First-principles data

Formula; Symmetry; System; Functional; Remark; Result; experiment
α-lead(II) oxide; -; two-dimensional (2D) nanosheet, 1-layer; PBE0@PBE; -; computed smallest direct gap 4.339 eV; bulk PbO (P4/nmm): smallest direct gap 2.84 eV (300 K, optical absorption)
CoCu; P-3m1; (10-10) surface plane, film 4.4 angstroms in thickness; PBE; -; surface energy 1.81 J/m²; -
Cd3HgCl5Br3; Cm; sheet, 2 layers; MACE-MPA-0+D3(BJ) (machine-learned potential); -; cleavage energy 0.19 J/m²; -
Sc3AlN4; C2/m; neutral N vacancy (next to 2 Al and 4 Sc), 48-atom cell; r2SCAN; -; "mean outward shift of the defect site's first shell of neighbours 0.082 Å; largest shift of a host atom 0.134 Å"; -
ZrTiCo2Sb2; P-4m2; -; AM05; -; computed band gap 1.00 eV; -
β-silver telluride; -; neutral Ag-site vacancy (8-fold site), 24-atom supercell, Ag-rich conditions; r2SCAN; -; formation energy 0.28 eV; -
PtNiTe2; R3m; -; LDA; -; formation energy -0.11 eV per atom; -
Sb2SeTe2; -; Te-site As (6-fold site) in a sheet, x_As = 25%; LDA; -; "computed widest gap near the Fermi level 0.580 eV; computed gap between filled and empty levels 0.000 eV"; -
1T-SnSSe; -; two-dimensional (2D) nanosheet, 2L; PBE+D3(BJ); doubtful; electron affinity 5.54 eV; -
zinc-blende ZnS; -; (110) surface plane, film 9.5 angstroms in thickness; PBEsol; -; surface energy 0.53 J/m²; -
wurtzite aluminum antimonide; -; -; LAK; doubtful: it includes the strain energy of another functional's geometry; formation energy -0.22 eV per atom; AlSb (F-43m): formation enthalpy -50.2 kJ/mol
Ta3B2; P4/mbm; -; LDA; -; density of states within about 0.2 eV of the Fermi level 0.275 states/eV per atom; -
PbAl2SnO6; R3; P substituting for O (site 1 of 2), 16.7% P; PBEsol; -; "computed widest gap near the Fermi level 0.620 eV; computed gap between filled and empty levels 0.000 eV"; -
Bi2Se3O10; C2/c; neutral Se-site vacancy (4-fold site), pure-element reservoirs, 30-atom supercell; RPBE; -; formation energy 2.70 eV; -
Si3Ge3N8; R-3m; -; PBE; -; static dielectric constant 15.4; -
2H-gallium phosphide; -; (11-20) surface plane, film 7.7 angstroms in thickness; optB88-vdW; -; electron affinity 3.89 eV; GaP (cubic, F-43m): electron affinity 4 eV
MgCd2ZnTe4; Cm; -; PBE; doubtful; static dielectric constant 11.3; -
MnP-type platinum silicide; -; (001) surface plane, film 11.8 angstroms in thickness; BLYP; -; work function 4.28 eV; PtSi (Pnma): work function 5.4 eV (approximate mid-value of reported values)
magnesite (MgCO3); R-3c; neutral C vacancy, 30-atom cell, from the pure elements; PBEsol; -; formation energy 10.27 eV; -
IrPd2NiGe2; P-4m2; (001) surface, 6.4 Å film; r2SCAN; -; density of states within about 0.2 eV of the Fermi level 0.591 states/eV per atom; -
Hf2Au; I4/mmm; (001) surface, 5.8 Å film; PBEsol; -; work function 4.01 eV; -
SnPtSe4; P-3m1; Sn-site Ga, 1-in-4 replacement; r2SCAN; doubtful: it includes the strain energy of another functional's geometry; substitution energy 0.03 eV; -
BaSrZrTiO6; Pmmm; -; revPBE; -; formation energy -3.17 eV per atom; -
PtNiSi2; Pmn2_1; (100) surface plane, film 5.2 angstroms in thickness; PBEsol; -; work function 4.77 eV; -